First-principles data

We ran HSE06 on scheelite-type yttrium arsenate and found that its formation energy from the elements is -2.48 eV atom⁻¹.
We ran r²SCAN on Cs2PtP2 [Cmcm] and found that its formation energy from the elements is -0.69 eV atom⁻¹.
We ran rev-vdW-DF2 on orthorhombic zirconium nitride bromide [Pmmn] and found that its formation energy from the elements is -1.73 eV atom⁻¹.
We ran isotropic Eliashberg theory in PBEsol on cubic Pb3Lu [Pm-3m] and found that its superconducting critical temperature Tc from the isotropic Eliashberg equations is 3.9 K.
When CsPbF3 [R3c] is calculated with G0W0 with spin-orbit coupling, the calculated E_gap is 5.21 eV.
As measured, Ca2SnS4 (orthorhombic) has a band gap of 2.32 eV. We ran HSE06 on Ca2SnS4 [Cmmm] and found that its calculated E_gap is 2.06 eV.
When trigonal Y2NaPo3 [P-3m1] is calculated with phonons alone in PBEsol, at 300 K, the electron λ_mfp(300 K) is 4.9 nm.
When tetragonal CuAg2SbTe4 [I-42m] is calculated with r²SCAN, the volume is 31.3 Å3/atom.
When tetragonal Ni2AcAs2 [I4/mmm] is calculated with r²SCAN, the hyperbolic window width ΔE is 0.00 eV, the C* is 10, the CIELAB lightness is 67, the color coordinate a* is 7, the yellowness (b*) is 6 and the minimum principal-axis plasma energy ħω_p,min is 4.32 eV.
We ran r²SCAN on rhombohedral Co2TmPrO6 [R3] and found that its ρ is 8.32 g/cc and its energy above the lowest-energy combination of other phases is 53 meV per atom.
We ran r²SCAN+rVV10 on Zr3Ir [I-42m] (remark: the magnetic order is undecided) and found that its largest atomic magnetic moment is 0.12 μ_B, its Js is 0.03 T, its unsigned degree of spin polarisation at EF is 9 % and its energy change from FM to the most stable non-FM ordering is 4 meV per magnetic atom.
We ran r²SCAN+rVV10 on rhombohedral copper scandium oxide and found that its ground-state exciton binding energy including lattice screening is 0.0930 eV, its radius of the lowest-energy exciton including ionic screening is 6.7 angstrom, its fraction of the lowest exciton's binding energy lost to lattice screening is 58 % and its phonon energy at which the cumulative ionic screening reaches 90% of its total is 90 meV.
When tetragonal BiLaBa [I4/mmm] is calculated with r²SCAN+rVV10 (remark: the magnetic order is undecided), the largest atomic magnetic moment is 0.42 μ_B, the Js is 0.08 T, the unsigned degree of spin polarisation at EF is 45 % and the energy change from FM to the most stable non-FM ordering is 2 meV per magnetic atom.
When trigonal Bi2Te [P-3m1] is calculated with r²SCAN, the formation energy from the elements is 0.01 eV atom⁻¹.
When orthorhombic TlTb [Cmcm] is calculated with r²SCAN, the energy above the lowest-energy combination of other phases is -18 meV per atom.
We ran r²SCAN on AuCdSb [F-43m] and found that its hyperbolic window width ΔE is 0.00 eV, its C* is 11, its CIELAB lightness is 78, its color coordinate a* is -2, its yellowness (b*) is -11 and its minimum principal-axis plasma energy ħω_p,min is 4.72 eV.
We ran r²SCAN+rVV10 on NaAgPb2Cl6 [R3] and found that its ρ is 4.54 g/cc, its energy above the lowest-energy combination of other phases is 60 meV per atom and its cohesive energy is 3.20 eV atom⁻¹.
When rhombohedral TaSn2S2 [R-3m] is calculated with vdW-DF-cx, the ρ is 7.39 g/cc, the energy above the lowest-energy combination of other phases is 49 meV per atom and the total density of states (TDOS) at EF is 0.44 per eV per atom.
We ran PBEsol on Li2WO4·H2O [P1] and found that its maximum longitudinal piezoelectric stress coefficient is 1.08 C m⁻² and its maximum thickness-mode coupling k_t² for longitudinal bulk acoustic waves is 37.6 %.
We ran r²SCAN+rVV10 on trigonal Cu3RbS2 [P-3m1] and found that its volume is 23.9 Å3/atom.
When Mg3NbN [P-3m1] is calculated with PBEsol, the net magnetic moment μ is 0.00 μB/atom.
When tetragonal CuSrSeF [P4/nmm] is calculated with r²SCAN, the net magnetic moment μ is 0.00 μB/atom.
When MgPo [F-43m] is calculated with r²SCAN+rVV10, the formation energy from the elements is -0.73 eV atom⁻¹.
We ran HSE06 on trigonal ZrLiTeSe [P3m1] and found that its calculated E_gap is 0.00 eV.
When tetragonal CaLiTeI [P4/mmm] is calculated with r²SCAN+rVV10, the volume is 30.2 Å3/atom.
We ran r²SCAN, of the electrons alone, at long wavelengths on trigonal SnBi2Tl2O6 [P-3] and found that its birefringence magnitude is 0.017 and its index of refraction (n) is 2.275.
In the lab, LaOI (P4/nmm) shows an optical gap of 4.82 eV (powder, diffuse reflectance edge). When tetragonal lanthanum oxyiodide [P4/nmm] is calculated with G0W0 with spin-orbit coupling, the calculated E_gap is 5.82 eV.
We ran r²SCAN on orthorhombic Cu2Ca [Imma] and found that its signed spin polarisation of the current (majority +, minority −) is 0.0 %, its smallest principal plasma frequency is 4.58 eV, its maximum plasma frequency over all directions is 5.62 eV, its ρλ figure of merit is 14.1 10⁻¹⁶ Ω m², its ρλ along the best axis is 11.4 10⁻¹⁶ Ω m² and its highest ρλ among the transport axes is 17.5 10⁻¹⁶ Ω m².
We ran r²SCAN+rVV10 on tetragonal MnKTe2 [I-4m2] and found that its ρ is 4.43 g/cc, its energy above the lowest-energy combination of other phases is 125 meV per atom, its cohesive energy is 3.07 eV atom⁻¹ and its total density of states (TDOS) at EF is 0.37 per eV per atom.
When hexagonal Au3Rb2Te3 [P-62m] is calculated with isotropic Eliashberg theory in PBEsol, the superconducting critical temperature Tc from the isotropic Eliashberg equations is 0.0 K.
We ran HSE06 on CoAl3O6 [R3] and found that its calculated E_gap is 4.77 eV.
We ran r²SCAN on rhombohedral YCsS2 [R-3m] and found that its εs is 11.6.